Simulation summary

Measurements on unstrained BaAg2SiS4 (I-42m) find a smallest direct gap of 2.7 eV (powder, diffuse reflectance). PBE0 gives BaAg2SiS4 (I222) (on the lattice of BaAg2SiSe4) a calculated lowest direct bandgap of 3.263 eV. HISS predicts that SrCuH3 (#36) (external pressure of 10 GPa) has a calculated lowest direct bandgap of 2.828 eV.